Relaxed structures from a DFT study of vanadium (V, which isn't a vacancy) on Ge's site in GeO2 (P3121)

They can include metastable forms and reference structures, such as a clean host or a free molecule. Learned potentials proposed many of the starting structures, and made any amorphous part.

A periodic cell (Ge23O48V, charge +1), relaxed in r2SCAN:
72
Lattice="-4.9875 -8.6387 0 -9.9751 0 0 0 0 -11.3487" pbc="T T T"
Ge -8.597 -6.251 -11.347
O -9.233 -4.674 -10.884
O -1.752 -0.335 -10.864
O -4.218 -4.668 -10.833
O -6.745 -0.482 -10.769
O -13.713 -7.348 -10.034
O -8.805 -7.303 -9.94
O -6.306 -3.041 -9.947
O -11.253 -2.929 -9.935
Ge -10.236 -4.286 -9.49
V -7.749 -0.001 -9.459
Ge -2.773 0.001 -9.458
Ge -5.25 -4.351 -9.425
O -6.262 -5.712 -8.981
O -11.293 -5.593 -8.966
O -3.812 -1.339 -8.977
O -8.729 -1.288 -8.879
O -11.729 -8.157 -8.152
O -9.2 -3.968 -8.085
O -6.743 -8.302 -8.05
O -4.247 -3.964 -8.03
Ge -3.608 -2.389 -7.569
Ge -6.107 -6.74 -7.549
Ge -11.06 -6.602 -7.546
Ge -8.598 -2.443 -7.484
O -4.419 -6.953 -7.085
O -9.408 -6.928 -7.074
O -6.907 -2.603 -7.068
O -1.934 -2.63 -7.08
O -6.917 -6.012 -6.16
O -4.419 -1.683 -6.165
O -11.919 -6.006 -6.142
O -9.44 -1.687 -6.148
Ge -3.625 -6.25 -5.667
Ge -8.587 -6.24 -5.658
Ge -1.148 -1.924 -5.666
Ge -6.081 -1.927 -5.649
O -9.241 -4.668 -5.207
O -4.251 -4.681 -5.181
O -6.747 -0.36 -5.198
O -1.764 -0.348 -5.191
O -13.781 -7.306 -4.266
O -8.801 -7.296 -4.261
O -11.3 -2.981 -4.264
O -6.294 -2.987 -4.258
Ge -7.761 -8.636 -3.784
Ge -10.248 -4.31 -3.792
Ge -5.259 -4.327 -3.774
Ge -7.749 0 -3.783
O -11.28 -5.652 -3.31
O -6.307 -5.658 -3.301
O -8.789 -1.335 -3.299
O -3.81 -1.339 -3.309
O -11.734 -8.277 -2.369
O -6.752 -8.288 -2.376
O -9.24 -3.958 -2.385
O -4.253 -3.966 -2.361
Ge -11.068 -6.711 -1.918
Ge -6.133 -6.714 -1.899
Ge -8.612 -2.391 -1.898
Ge -3.598 -2.394 -1.911
O -9.406 -6.957 -1.402
O -4.451 -6.954 -1.414
O -6.931 -2.642 -1.423
O -1.929 -2.626 -1.406
O -11.894 -6.035 -0.498
O -6.923 -6.011 -0.485
O -9.406 -1.69 -0.479
O -4.423 -1.704 -0.497
Ge -3.61 -6.193 -0.081
Ge -6.072 -2.038 -0.022
Ge -1.119 -1.899 -0.016

A periodic cell (Ge23O48V, charge -1, atomic moments summing to 1.9 μB), relaxed in r2SCAN with forces of up to 0.39 eV/Å left:
72
Lattice="-4.9875 -8.6387 0 -9.9751 0 0 0 0 -11.3487" pbc="T T T"
Ge -8.6 -6.247 -11.347
Ge -3.633 -6.208 -11.342
Ge -11.07 -1.96 -11.33
O -6.737 -0.336 -10.96
O -4.268 -4.606 -10.923
O -1.735 -0.385 -10.862
O -9.234 -4.688 -10.837
O -6.299 -2.951 -9.966
O -8.768 -7.309 -9.946
O -13.877 -7.199 -9.942
O -11.297 -3.03 -9.943
Ge -7.723 -8.637 -9.458
Ge -5.258 -4.286 -9.496
V -7.801 -0.005 -9.459
Ge -10.245 -4.349 -9.42
O -6.307 -5.606 -8.971
O -8.907 -1.431 -8.96
O -3.776 -1.328 -8.971
O -11.289 -5.68 -8.95
O -6.723 -8.25 -8.055
O -4.247 -3.947 -8.079
O -11.719 -8.303 -7.966
O -9.253 -4.032 -7.993
Ge -6.081 -6.677 -7.585
Ge -8.624 -2.431 -7.568
Ge -3.612 -2.389 -7.569
Ge -11.083 -6.748 -7.544
O -9.388 -6.933 -7.07
O -4.417 -6.932 -7.077
O -6.942 -2.67 -7.065
O -1.941 -2.627 -7.068
O -6.897 -6.01 -6.161
O -4.441 -1.699 -6.17
O -11.887 -5.99 -6.143
O -9.407 -1.749 -6.122
Ge -13.563 -6.241 -5.68
Ge -8.575 -6.237 -5.676
Ge -11.087 -1.945 -5.664
Ge -6.123 -1.931 -5.694
O -9.203 -4.677 -5.16
O -4.24 -4.676 -5.198
O -6.734 -0.365 -5.174
O -1.74 -0.37 -5.186
O -13.778 -7.305 -4.281
O -8.768 -7.298 -4.27
O -11.291 -3.003 -4.261
O -6.291 -2.978 -4.276
Ge -7.736 -8.637 -3.784
Ge -10.238 -4.328 -3.772
Ge -5.251 -4.311 -3.795
Ge -7.754 0 -3.783
O -11.274 -5.665 -3.295
O -6.299 -5.639 -3.304
O -8.789 -1.334 -3.283
O -3.775 -1.341 -3.3
O -11.72 -8.274 -2.393
O -6.728 -8.268 -2.38
O -9.231 -3.962 -2.368
O -4.217 -3.961 -2.408
Ge -11.11 -6.708 -1.873
Ge -6.096 -6.695 -1.899
Ge -8.576 -2.399 -1.886
Ge -3.586 -2.401 -1.893
O -9.428 -6.941 -1.396
O -4.418 -6.897 -1.436
O -6.899 -2.654 -1.425
O -1.91 -2.631 -1.403
O -11.929 -5.966 -0.504
O -6.928 -6.013 -0.496
O -9.405 -1.709 -0.487
O -4.4 -1.702 -0.502
Ge -6.094 -1.889 -0.029

A periodic cell (Ge23O48V, atomic moments summing to 1 μB), relaxed in r2SCAN:
72
Lattice="-4.9875 -8.6387 0 -9.9751 0 0 0 0 -11.3487" pbc="T T T"
Ge -8.601 -6.249 -11.344
O -9.235 -4.68 -10.863
O -4.247 -4.661 -10.872
O -6.729 -0.384 -10.86
O -1.741 -0.356 -10.861
O -6.298 -2.997 -9.956
O -13.783 -7.259 -9.922
O -8.787 -7.306 -9.941
O -11.278 -2.975 -9.946
Ge -10.243 -4.313 -9.459
Ge -5.258 -4.325 -9.461
Ge -2.754 0.001 -9.457
V -7.764 -0.005 -9.45
O -6.29 -5.664 -8.97
O -11.286 -5.636 -8.961
O -8.81 -1.379 -8.983
O -3.796 -1.334 -8.977
O -11.698 -8.251 -8.064
O -6.732 -8.28 -8.051
O -4.255 -3.958 -8.053
O -9.233 -3.985 -8.045
Ge -11.063 -6.688 -7.559
Ge -6.094 -6.713 -7.561
Ge -8.623 -2.408 -7.554
Ge -3.617 -2.391 -7.572
O -4.42 -6.954 -7.073
O -9.388 -6.924 -7.077
O -6.94 -2.619 -7.08
O -1.944 -2.629 -7.075
O -11.897 -6.015 -6.153
O -6.904 -6.013 -6.154
O -9.433 -1.701 -6.154
O -4.439 -1.692 -6.173
Ge -13.575 -6.251 -5.676
Ge -8.58 -6.237 -5.665
Ge -6.112 -1.931 -5.68
Ge -1.133 -1.933 -5.669
O -9.219 -4.671 -5.179
O -4.239 -4.683 -5.193
O -6.741 -0.362 -5.189
O -1.759 -0.361 -5.187
O -13.772 -7.301 -4.269
O -8.789 -7.297 -4.266
O -11.292 -2.992 -4.267
O -6.293 -2.99 -4.278
Ge -12.735 -8.637 -3.783
Ge -7.755 -8.636 -3.782
Ge -10.239 -4.316 -3.778
Ge -5.251 -4.321 -3.791
O -11.275 -5.653 -3.294
O -6.297 -5.648 -3.297
O -8.782 -1.336 -3.297
O -3.799 -1.34 -3.303
O -11.724 -8.275 -2.38
O -6.747 -8.276 -2.378
O -9.229 -3.954 -2.375
O -4.235 -3.963 -2.389
Ge -11.095 -6.707 -1.887
Ge -6.113 -6.707 -1.895
Ge -8.587 -2.388 -1.891
Ge -3.595 -2.397 -1.902
O -9.422 -6.947 -1.395
O -4.44 -6.947 -1.407
O -6.91 -2.627 -1.415
O -1.921 -2.625 -1.41
O -11.924 -6.014 -0.491
O -6.927 -6.014 -0.488
O -9.41 -1.689 -0.493
O -4.406 -1.704 -0.495
Ge -3.628 -6.238 -0.007
Ge -11.084 -1.924 -0.005
Ge -6.082 -1.942 -0.011

A periodic cell (Ge53O108V, charge +1), relaxed in r2SCAN:
162
Lattice="7.4813 -4.3193 -11.3487 0 8.6387 -11.3487 7.4813 4.3193 11.3487" pbc="T T T"
O 8.031 2.621 -17.487
Ge 6.343 2.386 -17.008
O 5.733 3.962 -16.531
O 6.176 1.33 -15.608
O 3.687 5.655 -15.613
O 8.674 5.655 -15.627
Ge 7.225 0.001 -15.131
Ge 4.722 4.32 -15.125
Ge 9.723 4.329 -15.138
O 8.684 2.994 -14.654
O 6.186 7.31 -14.645
O 11.169 7.305 -14.648
O 8.24 0.364 -13.729
O 5.743 4.68 -13.727
O 10.738 4.685 -13.739
Ge 6.399 6.242 -13.258
Ge 8.869 1.939 -13.248
Ge 11.36 6.255 -13.242
O 5.553 1.688 -12.756
O 3.05 5.987 -12.765
O 8.065 6.011 -12.754
O 8.049 2.625 -11.843
O 5.563 6.921 -11.843
O 10.546 6.95 -11.837
Ge 8.859 -1.865 -11.428
Ge 6.375 2.385 -11.36
Ge 11.359 2.415 -11.364
Ge 3.913 6.594 -11.369
Ge 8.873 6.712 -11.346
Ge 13.848 6.711 -11.348
O 8.24 -0.342 -10.85
O 5.741 3.95 -10.857
O 10.723 3.977 -10.869
O 8.226 8.276 -10.865
O 13.234 8.283 -10.852
O 3.235 8.156 -10.769
O 8.738 -3.028 -10.033
O 11.172 1.36 -9.957
O 6.178 1.336 -9.95
O 3.683 5.6 -9.941
O 8.671 5.658 -9.943
O 13.69 5.671 -9.928
Ge 9.714 4.325 -9.46
V 2.232 8.639 -9.458
Ge 7.223 8.64 -9.457
Ge 12.205 8.64 -9.457
Ge 7.217 0.016 -9.443
Ge 4.745 4.278 -9.438
O 6.209 -1.35 -8.985
O 3.69 2.962 -8.955
O 8.675 2.991 -8.972
O 6.171 7.312 -8.968
O 11.17 7.306 -8.971
O 1.254 7.351 -8.879
O 8.242 0.369 -8.055
O 10.727 4.681 -8.058
O 8.227 9.003 -8.051
O 13.235 8.996 -8.063
O 3.239 9.122 -8.149
O 5.743 4.678 -8.042
Ge 6.366 -2.39 -7.565
Ge 8.872 1.942 -7.565
Ge 6.382 6.249 -7.57
Ge 11.355 6.248 -7.567
Ge 3.878 1.907 -7.55
Ge 1.377 6.187 -7.486
O 8.053 -2.622 -7.092
O 5.556 1.684 -7.072
O 10.544 1.697 -7.077
O 3.07 6.042 -7.073
O 8.052 6.015 -7.078
O 13.032 6.014 -7.075
O 5.554 -1.695 -6.163
O 3.061 2.621 -6.155
O 8.048 2.628 -6.162
O 13.035 2.632 -6.157
O 10.544 6.946 -6.163
O 5.562 6.956 -6.17
O 10.531 -1.669 -6.149
Ge 3.878 -1.934 -5.672
Ge 8.849 -1.921 -5.675
Ge 1.388 2.383 -5.664
Ge 6.375 2.391 -5.674
Ge 11.359 2.396 -5.673
Ge 3.902 6.716 -5.655
Ge 8.871 6.707 -5.672
O 3.255 -0.364 -5.176
O 8.22 -0.355 -5.193
O 0.757 3.958 -5.186
O 5.74 3.96 -5.19
O 10.724 3.962 -5.187
O 3.241 8.286 -5.209
O 8.235 8.276 -5.187
O 1.203 1.328 -4.259
O 6.177 1.34 -4.266
O 11.167 1.335 -4.273
O 3.692 5.653 -4.267
O 8.672 5.653 -4.27
O 6.186 9.97 -4.269
Ge 2.242 -0.007 -3.775
Ge 7.221 0.012 -3.779
Ge 12.204 0.002 -3.789
Ge 4.74 4.321 -3.783
Ge 9.713 4.32 -3.783
Ge 7.221 8.629 -3.787
O 3.692 2.989 -3.298
O 8.673 2.987 -3.295
O 13.658 2.991 -3.305
O 6.177 7.301 -3.299
O 11.167 7.305 -3.291
O 8.675 11.625 -3.286
O 3.243 0.355 -2.358
O 8.237 0.364 -2.38
O 13.216 0.359 -2.383
O 5.742 4.681 -2.376
O 10.725 4.678 -2.38
O 8.221 8.996 -2.374
Ge 3.903 1.925 -1.91
Ge 8.871 1.933 -1.893
Ge 13.825 1.935 -1.904
Ge 11.359 6.244 -1.892
Ge 6.375 6.251 -1.891
Ge 8.85 10.561 -1.89
O 0.55 1.699 -1.424
O 5.563 1.684 -1.395
O 10.544 1.693 -1.402
O 3.06 6.019 -1.409
O 8.048 6.012 -1.402
O 5.554 10.335 -1.401
O 3.071 2.599 -0.491
O 8.052 2.624 -0.486
O 13.032 2.625 -0.489
O 10.544 6.942 -0.488
O 5.556 6.956 -0.492
O 8.054 11.261 -0.471
Ge 6.382 2.392 0.005
Ge 11.355 2.392 0.003
Ge 8.871 6.699 0
O 5.742 3.962 0.476
O 10.725 3.959 0.491
O 8.241 8.272 0.489
O 6.171 1.329 1.403
O 11.169 1.335 1.407
O 8.674 5.651 1.408
Ge 9.714 4.316 1.895
Ge 4.745 4.363 1.873
Ge 7.217 8.625 1.878
O 3.682 3.043 2.378
O 8.671 2.983 2.379
O 6.179 7.305 2.385
O 5.743 4.691 3.291
O 10.725 4.664 3.302
O 8.241 8.983 3.284
Ge 8.873 1.929 3.781
Ge 3.913 2.046 3.803
Ge 6.376 6.255 3.796
O 5.562 1.718 4.278
O 10.546 1.69 4.273
O 8.049 6.015 4.28
O 8.064 2.628 5.19
Ge 6.398 2.399 5.693
O 5.742 3.961 6.161

A periodic cell (Ge53O108V, charge -1, atomic moments summing to 1.8 μB), relaxed in r2SCAN:
162
Lattice="7.4813 -4.3193 -11.3487 0 8.6387 -11.3487 7.4813 4.3193 11.3487" pbc="T T T"
O 8.046 2.552 -17.455
Ge 6.361 2.376 -17.013
O 5.719 3.946 -16.544
O 6.141 1.323 -15.61
O 3.683 5.651 -15.634
O 8.673 5.659 -15.617
Ge 7.197 0 -15.131
Ge 4.72 4.32 -15.138
Ge 9.705 4.324 -15.119
O 6.184 7.29 -14.658
O 8.655 3.004 -14.621
O 11.163 7.311 -14.628
O 5.754 4.668 -13.75
O 8.212 0.375 -13.737
O 10.722 4.686 -13.719
Ge 8.843 1.935 -13.228
Ge 6.379 6.237 -13.249
Ge 11.363 6.25 -13.228
O 3.074 5.986 -12.772
O 8.057 6.007 -12.763
O 5.533 1.694 -12.744
O 8.021 2.644 -11.836
O 5.574 6.918 -11.845
O 10.536 6.943 -11.829
Ge 8.859 6.706 -11.353
Ge 3.872 6.766 -11.38
Ge 8.818 -1.884 -11.344
Ge 6.35 2.398 -11.342
Ge 11.345 2.366 -11.333
O 3.232 8.315 -10.96
O 8.18 -0.276 -10.922
O 10.717 3.938 -10.852
O 5.718 3.969 -10.874
O 8.23 8.274 -10.86
O 13.217 8.253 -10.861
O 8.546 -2.878 -9.954
O 13.624 5.607 -9.954
O 3.678 5.685 -9.977
O 11.151 1.31 -9.932
O 6.152 1.359 -9.93
O 8.669 5.651 -9.948
Ge 7.207 0.017 -9.481
Ge 9.707 4.319 -9.456
Ge 4.7 4.353 -9.482
V 2.157 8.635 -9.458
Ge 7.217 8.639 -9.458
Ge 12.221 8.639 -9.457
O 6.145 -1.288 -8.961
O 3.666 3.013 -8.982
O 8.661 2.991 -8.966
O 1.052 7.203 -8.954
O 6.18 7.306 -8.974
O 11.17 7.316 -8.96
O 8.214 0.367 -8.068
O 5.719 4.686 -8.074
O 10.713 4.687 -8.052
O 8.232 9.004 -8.056
O 13.219 9.025 -8.055
O 3.242 8.96 -7.964
Ge 6.385 -2.365 -7.582
Ge 8.847 1.928 -7.568
Ge 3.863 1.955 -7.582
Ge 1.332 6.204 -7.568
Ge 6.342 6.252 -7.567
Ge 11.348 6.254 -7.562
O 8.047 -2.612 -7.068
O 5.531 1.706 -7.079
O 10.52 1.696 -7.076
O 3.012 5.956 -7.057
O 8.016 6.01 -7.072
O 13.016 6.005 -7.067
O 5.552 -1.688 -6.173
O 3.035 2.63 -6.175
O 8.027 2.625 -6.167
O 13.015 2.626 -6.17
O 5.514 6.933 -6.167
O 10.516 6.943 -6.164
O 10.556 -1.67 -6.143
Ge 3.881 -1.929 -5.687
Ge 8.883 -1.925 -5.673
Ge 1.363 2.386 -5.685
Ge 6.352 2.389 -5.674
Ge 11.345 2.385 -5.675
Ge 3.832 6.7 -5.689
Ge 8.841 6.708 -5.676
O 3.238 -0.366 -5.198
O 8.236 -0.358 -5.186
O 0.728 3.945 -5.178
O 5.722 3.955 -5.183
O 10.711 3.952 -5.185
O 3.239 8.27 -5.161
O 8.21 8.275 -5.187
O 1.175 1.319 -4.291
O 6.171 1.325 -4.277
O 11.156 1.329 -4.273
O 3.671 5.659 -4.264
O 8.662 5.651 -4.271
O 6.185 9.99 -4.257
Ge 2.225 -0.003 -3.796
Ge 7.213 -0.007 -3.792
Ge 12.202 0.001 -3.777
Ge 4.703 4.32 -3.784
Ge 9.704 4.32 -3.783
Ge 7.213 8.647 -3.776
O 3.671 2.982 -3.304
O 8.661 2.99 -3.295
O 13.623 2.997 -3.302
O 6.17 7.316 -3.29
O 11.154 7.314 -3.292
O 8.672 11.622 -3.295
O 3.242 0.371 -2.406
O 8.213 0.364 -2.382
O 13.204 0.373 -2.372
O 5.723 4.684 -2.386
O 10.714 4.688 -2.382
O 8.237 8.997 -2.382
Ge 3.834 1.941 -1.878
Ge 8.842 1.932 -1.89
Ge 13.844 1.943 -1.9
Ge 6.352 6.25 -1.894
Ge 11.345 6.256 -1.891
Ge 8.883 10.564 -1.893
O 0.566 1.763 -1.454
O 5.516 1.706 -1.4
O 10.516 1.695 -1.402
O 3.035 6.009 -1.39
O 8.026 6.014 -1.4
O 5.553 10.328 -1.394
O 8.017 2.628 -0.494
O 13.016 2.632 -0.498
O 3.014 2.686 -0.511
O 5.531 6.933 -0.488
O 10.519 6.943 -0.489
O 8.047 11.248 -0.495
Ge 6.342 2.388 0
Ge 11.348 2.385 -0.004
Ge 8.845 6.711 0.002
Ge 6.384 11.004 0.016
O 5.718 3.953 0.506
O 10.71 3.951 0.484
O 8.211 8.272 0.499
O 6.181 1.334 1.407
O 11.17 1.324 1.395
O 8.661 5.649 1.401
Ge 4.702 4.287 1.916
Ge 9.706 4.321 1.889
Ge 7.205 8.622 1.914
O 3.677 2.958 2.413
O 8.668 2.99 2.383
O 6.15 7.282 2.365
O 5.723 4.671 3.306
O 10.719 4.701 3.283
O 8.183 8.914 3.353
Ge 3.873 1.872 3.811
Ge 8.858 1.933 3.787
Ge 6.351 6.242 3.777
O 5.574 1.721 4.278
O 10.536 1.696 4.263
O 8.022 5.995 4.271
O 8.057 2.632 5.197
Ge 6.378 2.404 5.683
O 5.751 3.972 6.182

A periodic cell (Ge53O108V, atomic moments summing to 0.9 μB), relaxed in r2SCAN:
162
Lattice="7.4813 -4.3193 -11.3487 0 8.6387 -11.3487 7.4813 4.3193 11.3487" pbc="T T T"
O 8.027 2.616 -17.504
Ge 6.352 2.387 -17.017
O 5.725 3.958 -16.536
O 6.165 1.33 -15.615
O 3.68 5.655 -15.619
O 8.672 5.654 -15.621
Ge 7.211 0 -15.132
Ge 4.719 4.322 -15.13
Ge 9.711 4.32 -15.133
O 8.668 2.989 -14.645
O 6.182 7.303 -14.65
O 11.163 7.305 -14.645
O 8.225 0.365 -13.732
O 5.739 4.679 -13.733
O 10.725 4.682 -13.732
Ge 6.383 6.244 -13.25
Ge 8.858 1.933 -13.242
Ge 11.356 6.25 -13.241
O 5.544 1.693 -12.751
O 3.06 6.008 -12.759
O 8.055 6.01 -12.757
O 8.039 2.628 -11.84
O 5.567 6.933 -11.844
O 10.539 6.946 -11.837
Ge 6.366 2.387 -11.35
Ge 11.352 2.394 -11.353
Ge 3.892 6.696 -11.36
Ge 8.864 6.71 -11.35
Ge 8.836 -1.912 -11.35
O 8.216 -0.336 -10.873
O 5.735 3.955 -10.863
O 10.718 3.961 -10.865
O 3.252 8.259 -10.858
O 8.229 8.277 -10.862
O 13.221 8.274 -10.859
O 3.686 5.641 -9.956
O 8.657 -2.944 -9.921
O 6.169 1.337 -9.943
O 11.162 1.34 -9.948
O 13.653 5.645 -9.948
O 8.669 5.654 -9.946
Ge 7.213 0.005 -9.459
Ge 4.723 4.313 -9.458
Ge 9.708 4.32 -9.46
V 2.212 8.632 -9.451
Ge 7.219 8.64 -9.458
Ge 12.208 8.639 -9.458
O 6.174 -1.327 -8.967
O 3.68 2.983 -8.969
O 8.667 2.989 -8.971
O 1.161 7.262 -8.985
O 6.175 7.309 -8.972
O 11.165 7.308 -8.97
O 8.225 0.366 -8.057
O 5.731 4.681 -8.055
O 10.718 4.682 -8.057
O 3.267 9.018 -8.064
O 8.23 9.003 -8.055
O 13.222 9.003 -8.057
Ge 6.371 -2.386 -7.567
Ge 3.87 1.929 -7.564
Ge 8.859 1.933 -7.567
Ge 1.348 6.226 -7.56
Ge 6.362 6.25 -7.569
Ge 11.349 6.25 -7.568
O 8.043 -2.629 -7.073
O 5.544 1.693 -7.076
O 10.532 1.695 -7.078
O 3.03 6.015 -7.081
O 8.036 6.014 -7.077
O 13.022 6.011 -7.075
O 5.55 -1.695 -6.163
O 10.542 -1.691 -6.158
O 3.05 2.624 -6.162
O 8.038 2.626 -6.164
O 13.026 2.626 -6.163
O 5.535 6.942 -6.17
O 10.53 6.944 -6.164
Ge 3.875 -1.929 -5.675
Ge 8.867 -1.929 -5.675
Ge 1.376 2.388 -5.673
Ge 6.365 2.389 -5.674
Ge 11.351 2.39 -5.675
Ge 3.86 6.705 -5.682
Ge 8.856 6.708 -5.675
O 3.244 -0.361 -5.186
O 8.23 -0.362 -5.191
O 0.742 3.955 -5.185
O 5.729 3.956 -5.187
O 10.718 3.958 -5.188
O 3.234 8.274 -5.191
O 8.225 8.277 -5.187
O 1.187 1.331 -4.27
O 6.175 1.331 -4.271
O 11.161 1.332 -4.272
O 3.675 5.65 -4.276
O 8.666 5.652 -4.271
O 6.181 9.977 -4.266
Ge 2.231 0 -3.783
Ge 7.219 0 -3.788
Ge 12.202 0 -3.784
Ge 4.718 4.32 -3.785
Ge 9.708 4.32 -3.784
Ge 7.218 8.641 -3.781
O 3.677 2.989 -3.293
O 8.667 2.988 -3.296
O 13.65 2.988 -3.297
O 6.175 7.309 -3.297
O 11.16 7.308 -3.294
O 8.673 11.625 -3.294
O 3.236 0.366 -2.378
O 8.226 0.363 -2.382
O 13.209 0.361 -2.379
O 5.73 4.684 -2.383
O 10.719 4.682 -2.381
O 8.231 9.001 -2.379
Ge 3.861 1.936 -1.886
Ge 8.857 1.931 -1.892
Ge 13.838 1.931 -1.894
Ge 11.352 6.249 -1.891
Ge 6.364 6.251 -1.894
Ge 8.867 10.569 -1.892
O 0.548 1.698 -1.405
O 5.536 1.698 -1.399
O 10.53 1.694 -1.402
O 3.051 6.016 -1.406
O 8.038 6.013 -1.403
O 5.549 10.333 -1.403
O 3.033 2.628 -0.487
O 8.036 2.625 -0.489
O 13.023 2.626 -0.489
O 5.545 6.947 -0.492
O 10.532 6.943 -0.488
O 8.043 11.264 -0.492
Ge 6.362 2.39 0.001
Ge 11.35 2.388 0.001
Ge 8.858 6.706 0
Ge 6.37 11.024 0
O 5.731 3.96 0.485
O 10.718 3.957 0.488
O 8.224 8.273 0.488
O 6.175 1.333 1.404
O 11.165 1.331 1.404
O 8.667 5.651 1.404
Ge 4.724 4.33 1.889
Ge 9.709 4.32 1.892
Ge 7.211 8.632 1.89
O 3.687 3.002 2.39
O 8.669 2.986 2.38
O 6.168 7.3 2.376
O 5.735 4.684 3.293
O 10.719 4.681 3.295
O 8.213 8.97 3.306
Ge 3.896 1.946 3.791
Ge 8.864 1.931 3.784
Ge 6.365 6.251 3.784
O 5.57 1.709 4.277
O 10.539 1.694 4.271
O 8.038 6.011 4.274
O 8.057 2.631 5.192
Ge 6.385 2.398 5.684
O 5.739 3.962 6.165

A periodic cell (Ge23O48V, charge +1), relaxed in HSE06:
72
Lattice="-4.9875 -8.6387 0 -9.9751 0 0 0 0 -11.3487" pbc="T T T"
O -9.233 -4.728 -10.852
O -4.21 -4.726 -10.802
O -1.748 -0.387 -10.835
O -6.742 -0.525 -10.735
O -13.672 -7.385 -10.06
O -8.761 -7.331 -9.97
O -6.261 -3.069 -9.98
O -11.209 -2.958 -9.966
Ge -10.21 -4.287 -9.488
V -7.724 -0.001 -9.459
Ge -2.747 0.001 -9.458
Ge -5.223 -4.35 -9.427
O -6.218 -5.682 -8.951
O -11.249 -5.567 -8.933
O -8.687 -1.253 -8.855
O -3.769 -1.311 -8.948
O -11.727 -8.115 -8.185
O -6.739 -8.249 -8.079
O -9.195 -3.91 -8.115
O -4.247 -3.91 -8.062
Ge -3.621 -2.365 -7.567
Ge -6.119 -6.718 -7.55
Ge -11.074 -6.585 -7.544
Ge -8.609 -2.419 -7.486
O -4.465 -6.931 -7.053
O -1.98 -2.605 -7.051
O -9.456 -6.904 -7.046
O -6.953 -2.58 -7.037
O -11.967 -6.033 -6.175
O -6.964 -6.037 -6.19
O -9.484 -1.714 -6.178
O -4.467 -1.704 -6.194
Ge -8.6 -6.262 -5.659
Ge -3.639 -6.272 -5.664
Ge -1.16 -1.947 -5.665
Ge -6.093 -1.946 -5.648
O -9.238 -4.72 -5.176
O -4.249 -4.732 -5.152
O -6.742 -0.409 -5.166
O -1.761 -0.401 -5.162
O -13.739 -7.335 -4.295
O -8.757 -7.325 -4.293
O -11.257 -3.011 -4.295
O -6.25 -3.012 -4.286
Ge -7.736 -8.636 -3.784
Ge -10.223 -4.311 -3.792
Ge -5.234 -4.325 -3.774
Ge -7.725 0 -3.783
O -11.235 -5.628 -3.282
O -6.265 -5.627 -3.271
O -8.747 -1.306 -3.27
O -3.766 -1.311 -3.277
O -11.731 -8.229 -2.4
O -6.75 -8.234 -2.406
O -9.24 -3.906 -2.414
O -4.25 -3.915 -2.391
Ge -11.081 -6.692 -1.92
Ge -6.146 -6.691 -1.9
Ge -8.626 -2.369 -1.901
Ge -3.611 -2.372 -1.91
O -9.455 -6.935 -1.373
O -4.496 -6.926 -1.385
O -6.979 -2.613 -1.39
O -1.976 -2.6 -1.375
O -11.94 -6.058 -0.529
O -6.968 -6.035 -0.514
O -9.451 -1.71 -0.511
O -4.469 -1.728 -0.524
Ge -3.621 -6.218 -0.079
Ge -8.61 -6.274 0
Ge -6.085 -2.055 -0.024
Ge -1.131 -1.92 -0.016

A periodic cell (Ge23O48V, net moment 1 μB), relaxed in HSE06:
72
Lattice="-4.9875 -8.6387 0 -9.9751 0 0 0 0 -11.3487" pbc="T T T"
Ge -8.614 -6.272 -11.345
O -9.232 -4.734 -10.83
O -4.247 -4.707 -10.847
O -6.719 -0.435 -10.834
O -1.736 -0.41 -10.831
O -13.752 -7.29 -9.957
O -8.742 -7.335 -9.972
O -11.234 -3.01 -9.976
O -6.255 -3.021 -9.986
Ge -7.714 -8.637 -9.457
Ge -10.218 -4.318 -9.456
Ge -5.232 -4.32 -9.463
V -7.74 -0.005 -9.452
O -8.776 -1.349 -8.951
O -11.243 -5.615 -8.931
O -6.246 -5.629 -8.94
O -3.75 -1.305 -8.946
O -11.693 -8.203 -8.089
O -6.728 -8.225 -8.082
O -9.234 -3.935 -8.07
O -4.25 -3.904 -8.086
Ge -11.076 -6.67 -7.555
Ge -6.107 -6.687 -7.564
Ge -8.638 -2.389 -7.555
Ge -3.628 -2.368 -7.571
O -9.434 -6.899 -7.046
O -4.466 -6.927 -7.046
O -6.988 -2.597 -7.049
O -1.991 -2.605 -7.044
O -11.944 -6.039 -6.183
O -6.949 -6.035 -6.184
O -9.478 -1.727 -6.183
O -4.487 -1.716 -6.203
Ge -13.588 -6.272 -5.675
Ge -8.591 -6.257 -5.665
Ge -6.125 -1.952 -5.681
Ge -1.145 -1.956 -5.668
O -4.236 -4.734 -5.163
O -6.737 -0.414 -5.157
O -1.754 -0.413 -5.157
O -9.215 -4.722 -5.146
O -13.73 -7.331 -4.3
O -8.743 -7.326 -4.298
O -11.248 -3.022 -4.296
O -6.25 -3.018 -4.309
Ge -12.71 -8.638 -3.783
Ge -7.728 -8.636 -3.784
Ge -10.214 -4.317 -3.777
Ge -5.225 -4.321 -3.791
O -11.232 -5.625 -3.263
O -6.253 -5.62 -3.269
O -8.74 -1.307 -3.266
O -3.753 -1.311 -3.272
O -11.723 -8.224 -2.409
O -6.743 -8.222 -2.409
O -9.227 -3.903 -2.404
O -4.23 -3.91 -2.421
Ge -11.11 -6.686 -1.887
Ge -6.126 -6.683 -1.896
Ge -8.6 -2.367 -1.891
Ge -3.605 -2.377 -1.902
O -9.471 -6.923 -1.365
O -4.486 -6.92 -1.378
O -6.957 -2.604 -1.385
O -1.964 -2.601 -1.38
O -11.973 -6.037 -0.52
O -6.975 -6.036 -0.52
O -9.454 -1.714 -0.52
O -4.45 -1.73 -0.525
Ge -3.644 -6.254 -0.007
Ge -6.092 -1.965 -0.014
Ge -11.095 -1.949 -0.003
